DFT results

formula; space group; system; functional; remark; result; expt.
hexagonal V4ZnC2As; P-6m2, No. 187; +0.75% uniaxial strain parallel to [11-20]; r²SCAN; -; mean strain normal to the load axis -0.184 %; -
PbS; I4/mmm; -; rev-vdW-DF2; doubtful: two programs disagree under rev-vdW-DF2; Hill-averaged Poisson ratio 0.265; PbS (Fm-3m): Poisson's ratio 0.267 (treated as isotropic solid)
monoclinic MnNi2Co3; C2/m, No. 12; -; MACE-MPA-0 (machine-learned potential); without LO-TO splitting; highest optical phonon frequency at Γ 221 cm⁻¹; -
monoclinic H8Ni3P2O12; P21/c, No. 14; -; PBEsol+U; -; net magnetization 0.24 Bohr magnetons per atom; -
tetragonal Rb2TeO2F4; I4/m, No. 87; uniaxial strain ∥ [100]: -2.25%, transverse dimensions constant; DD-r2SCANH; -; "strong optical absorption onset E_onset at 10 μm⁻¹ 9.600 eV; optical reflectance for 589 nm light 2.925 %; refractive index at 589 nm 1.413; imaginary refractive index (589 nm) 0.000; refractive index at 193 nm 1.470; imaginary refractive index (193 nm) 0.000"; -
trigonal NiAgSn6; P3, No. 143; -; LDA; doubtful: it includes the strain energy of another functional's geometry; formation energy per atom 0.10 eV per atom; -
hexagonal hafnium(IV) telluride; P63/mmc, No. 194; -; HSE06+D3(BJ); -; cell volume per atom 28.7 Å3/atom; -
AuBGeS4; I-4; -; vdW-DF-cx; -; average electron effective mass 0.28 mₑ; -
trigonal AgCo4Ni3; P3m1, No. 156; -; EAM (force field); -; cell volume per atom 12.0 Å3/atom; -
CrFeIr2; Pmmm; -; TM; doubtful: it includes the strain energy of another functional's geometry; formation energy per atom -0.11 eV per atom; -
monoclinic BaLi4Sb2; C2/m, No. 12; at the lattice parameters of BaIn4Sb2; GGA-PBEsol; -; calculated band-gap energy 0.00 eV; -
orthorhombic BaNiPb2; Cmcm, No. 63; +0.5% uniaxial strain parallel to [100]; HSE03; -; cell volume per atom 28.3 Å3/atom; -
hexagonal titanium; P6/mmm, No. 191; uniaxial strain ∥ [0001]: +1%, transverse dimensions constant; optB88-vdW; -; avg. Fermi velocity vF 2.233 10⁵ m/s; -
monoclinic W3Ta7; C2/m, No. 12; -; PET-MAD-S 1.6 (machine-learned potential); -; formation energy per atom -0.05 eV per atom; -
monoclinic Fe7Ni3; C2/m, No. 12; +2% uniaxial strain parallel to [001]; GGA-PBEsol; -; "first-shell Ni bond distance (max.) 2.555 Å; mean strain normal to the load axis -0.549 %"; -
Mn3Se4; P63/m; spins ferromagnetic; HSE; -; net magnetization 1.86 Bohr magnetons per atom; -
hexagonal Ru7Pt; P-6m2, No. 187; -; GGA-PBEsol; -; cell volume per atom 13.5 Å3/atom; -
monoclinic C2H2N4O12; P21/c, No. 14; under biaxial strain of -1.2% in the (010) plane; r2SCAN+D3(BJ); -; cell volume per atom 11.0 Å3/atom; unstrained C2H2N4O12 (P21/c): volume 11.43 Å³/atom (173 K, diffraction)
rhombohedral LiAl2NbO6; R3, No. 146; -; HSE; -; average electron effective mass 2.43 mₑ; -
TcAuF6; R-3; -; PET-MAD-S 1.6 (machine-learned potential); -; lowest ω_opt(Γ) (< 0 if imaginary) 54.03 cm⁻¹; -
tetragonal TaPt2Al2Ge; I4/mmm, No. 139; -; PET-OMat-S (machine-learned potential); -; lowest ω_opt(Γ) (< 0 if imaginary) -41.43 cm⁻¹; -
dolomite-type MgCdC2O6; -; -; r²SCAN; -; "C33 128.4 GPa; C44 44.95 GPa; Hill-averaged Poisson ratio 0.301; longitudinal sound speed in the polycrystalline material 6.677 km s⁻¹; polycrystalline transverse sound velocity 3.565 km s⁻¹; Debye temperature from elastic constants 544.8 K"; -
tetragonal LiHg2GaTe4; I-42m, No. 121; -; PET-OMat-S (machine-learned potential); -; formation energy per atom -0.40 eV per atom; -
tetragonal Nb2MoPt; P4/mmm, No. 123; -; GGA-PBEsol; -; cell volume per atom 16.4 Å3/atom; -